Computed values

In experiments on C24H12B2N4S4 (P-1) at ambient pressure, the volume is 12.53 Å³/atom (173 K, diffraction). Calculations on C24H12B2N4S4 (P-1) (at 0.5 GPa) with r2SCAN+D3(BJ) yield a volume of 11.7 Å³/atom.
With PET-MAD-S 1.6 (machine-learned potential), we obtain for ordered In₀.₇₅Ga₀.₂₅As₀.₅Sb₀.₅ (Pmm2, #25) a volume of 30.1 Å³/atom.
In experiments on unstrained TiSi2 (Fddd), the volume is 14.14 Å³/atom (diffraction). Calculations on C40 titanium disilicide (P6₂22, #180) (-2% biaxial strain parallel to (101̄0)) with r²SCAN yield a volume of 13.5 Å³/atom.
With GGA-PBEsol, we obtain for TiNiAl6 (C2/m) (at 10 GPa) a volume of 13.7 Å³/atom.
When unstrained RhV (P4/mmm) is measured, the volume is 13.58 Å³/atom (diffraction). With r²SCAN, we obtain for RhV (Cmmm, #65) (-2% biaxial strain parallel to (001)) a volume of 13.1 Å³/atom.
Calculations on GaSH (P1, #1) with rev-vdW-DF2 yield a volume of 19.2 Å³/atom.
When unstrained Li3PO4 (Pnma) is measured, the volume is 9.89 Å³/atom (diffraction). Calculations on lithium orthophosphate (Pnma, #62) (+2% biaxial strain parallel to (010)) with r2SCAN+D3(BJ)-ATM yield a volume of 9.8 Å³/atom.
Calculations on ordered Sn₀.₅Ge₀.₅InP₂ (Fmm2, #42) (+1.5% biaxial strain parallel to (001)) with PET-OMAD-S (machine-learned potential) yield a volume of 23.7 Å³/atom.